Calculated properties

We ran r²SCAN on CaAl₂Te₂Se₂ (space group Pnc2, orthorhombic) and found that its electron effective mass is 0.42 electron masses. We ran SevenNet-l3i5 (machine-learned potential) on BaPb2SnTe4 (space group P2/m) and found that its formation energy is -0.72 eV per atom. Measurements on Al0.8In0.2N (alloy, P63mc) find a band gap of 4.44 eV (film, in the basal plane, 300 K, spectroscopic ellipsometry). We ran DFT-LDA on InAl4N5 (space group R-3m) (at 12 GPa) and found that its theoretical smallest direct gap is 3.812 eV. When Cd2SnGeAs4 (space group I-4) is calculated with DFT-LDA, the formation energy is -0.06 eV per atom. We ran PET-OMat-S (machine-learned potential) on ordered Rb₀.₅Na₀.₅ZnBi (space group P-3m1, trigonal) and found that its lowest optical phonon at the zone centre (negative if imaginary) is 30.23 cm⁻¹. We ran RPA@r²SCAN on NiAuSn₂ (space group P-3m1, trigonal) and found that its formation energy is -0.22 eV per atom. We ran MGGAC on InBPSb (space group Pmm2) and found that its density of states within about 0.2 eV of the Fermi level is 0.188 states/eV per atom. When CaNi₃ (space group R-3m, rhombohedral) is calculated with HSE (remark: doubtful: the cells may be in different spin or electronic states, so their differences needn't come from the stated change), the density of states within about 0.2 eV of the Fermi level is 0.606 states/eV per atom. We ran GGA-PBEsol on CaPtCu₄ (space group P-6m2, hexagonal) and found that its bulk modulus is 124 GPa. When RbLiSnCl₆ (space group P312, trigonal) (under 3 GPa) is calculated with r²SCAN, the static dielectric constant is 5.7. Experiment gives As2Te3 (C2/m) a volume of 28.25 Å³/atom (diffraction). When alpha-As₂Te₃ (space group C2/m, monoclinic) is calculated with r²SCAN+D3(BJ), the volume is 29.0 Å³ per atom. We ran r²SCAN on Ta₂MoSi₂ (space group P4/mbm, tetragonal) and found that its density of states within about 0.2 eV of the Fermi level is 0.516 states/eV per atom.